formula, space group, system, theory, result, measured
tetragonal Ge2 Na1 O6 Y1, "P4/mmm, no. 123", 16 GPa, GW (G0W0 from PBE), calculated E_g^dir 5.164 eV, -
orthorhombic Nb1 O6 Pb2 Sc1, "Amm2, no. 38", -, GGA-PBE, calculated E_g^dir 2.870 eV, "Nb1 O6 Pb2 Sc1 (alloy, Pm-3m): band gap 3.2 eV (optical absorption edge)"
alpha-Si3N4, P31c, -0.5% biaxial strain in the (11-20) plane, GFN1-xTB (tight binding), calculated E_g^dir 4.798 eV, "unstrained Si3N4 (P31c): optical gap 5.6 eV (powder, diffuse reflectance edge)"
trigonal Mo1 Se5 Te3 W3, "P3m1, no. 156", ε_biax = -1.5% in the (0001) plane, r2SCAN+rVV10, calculated E_g^dir 0.364 eV, -
cubic perovskite YAlO3, "Pm-3m, no. 221", -, GGA-PBEsol, calculated E_g^dir 3.430 eV, -
hexagonal Se1 Te1 W1, "P63mc, no. 186", ε_biax = -2.25% in the (0001) plane, GW (G0W0 from PBE), calculated E_g^dir 1.599 eV, -
hexagonal Te1 Zn1, "P63mc, no. 186", +1.5% uniaxial deformation along [11-20], GGA-PBE, calculated E_g^dir 1.304 eV, "unstrained Te1 Zn1 (cubic, F-43m): band gap 2.2 eV (298 K)"
rhombohedral Fe2 O6 Pb1 Ti1, "R3, no. 146", -, HSE03, calculated E_g^dir 2.389 eV; maximum spin magnetic moment on a single atom 4.133 μB, -
HfZr2TiO8, C222, -3% biaxial strain in the (001) plane, HSE, calculated E_g^dir 4.460 eV, -
rock salt LiCl, "Fm-3m, no. 225", -, GGA-PBEsol, calculated E_g^dir 6.062 eV, band gap 9.4 eV
monoclinic Pd1 Pt1 Se4, "P21/c, no. 14", -, HSE06@PBE, calculated E_g^dir 1.320 eV, -
orthorhombic Cs2 Nb1 O6 Ta1, "Pmm2, no. 25", -, r²SCAN, calculated E_g^dir 2.992 eV, -
Al4TeSeS2, -, sheet, r²SCAN, calculated E_g^dir 1.847 eV, -
cubic Rb2SiF6, -, -0.5% uniaxial deformation along [001], HSE, calculated E_g^dir 9.140 eV, -
orthorhombic ordered Ga0.2Al0.8As, "Imm2, no. 44", -, HSE06@PBE, calculated E_g^dir 2.141 eV, -
Sn2CO2, -, "sheet, +1.5% biaxial strain in its plane", GGA-PBEsol, calculated E_g^dir 0.945 eV, -
tetragonal S3 W1, "P4/ncc, no. 130", -, revTPSS, calculated E_g^dir 1.012 eV, -
monoclinic Hf1 S4 Sn1, "Pc, no. 7", -, HSE, calculated E_g^dir 1.070 eV, -
orthorhombic Al4 As1 P2 Sb1, "Pmm2, no. 25", 1.5 GPa, PBE+D3, calculated E_g^dir 0.702 eV, -
tetragonal Ca1 Ge1 H2 O4, "I-42d, no. 122", 6 GPa, GGA-PBEsol, calculated E_g^dir 4.515 eV, -
Pb2TiSnO6, P4/mmm, -, AM05, calculated E_g^dir 1.827 eV, -
α-CsSnBr3, -, ε_biax = +1.2% in the (111) plane, GLLB-SC, calculated E_g^dir 0.732 eV, -
orthorhombic ordered W0.75Mo0.25O3, "Pmm2, no. 25", ε_biax = -3% in the (001) plane, HSE06@PBE, calculated E_g^dir 1.981 eV, -
trigonal Al1 B1 N2, "P3m1, no. 156", +1.2% uniaxial deformation along [0001], GGA-PBEsol, calculated E_g^dir 4.840 eV, -